Computed values

hexagonal EuCo2Al9 (space group P6/mmm, No. 191), +4.5% uniaxial strain along [1-100], other dimensions held | DFT (PBE) | total magnetic moment per atom: 0.59 μB/atom
rhombohedral ordered In0.5Al0.5P0.5Sb0.5 (space group R3m, No. 160) | DFT (PBEsol) | mean atomic volume: 27.2 A^3/atom
InGaZnO4 (space group R3m), -1.5% uniaxial strain along [0001] | DFT (PBEsol) | mean atomic volume: 11.7 A^3/atom
rhombohedral Bi3Sb2Te5 (space group R-3m, No. 166), -1% uniaxial strain along [0001] | DFT (PBEsol) | D(E) averaged from about 0.2 eV below to about 0.2 eV above EF: 0.552 states/eV per atom | strain energy: 0.202 meV atom⁻¹ | uniaxial stress (tension positive): -0.275 GPa
VMo2NbO8 (space group Pmmm), at 12 GPa | DFT (r2SCAN) (remark: doubtful) | D(E) averaged from about 0.4 eV below to about 0.4 eV above EF: 0.545 states/eV per atom
IrAg2NiAl4 (space group Pmm2) | DFT (PBEsol) | D(E) averaged from about 0.2 eV below to about 0.2 eV above EF: 0.320 states/eV per atom
α-quartz-type ferric orthophosphate (space group P3121, No. 152), -0.5% biaxial strain in the (11-20) plane | DFT (PBEsol) (remark: not the ground state) | mean atomic volume: 14.1 A^3/atom; vs lab value: unstrained FePO4 (P3121): volume = 13.94 Å³/atom (diffraction)
trigonal AuBiTe2 (space group P3m1, No. 156) | SevenNet-0 (machine-learned potential) | formation energy from the elements: -0.15 eV per atom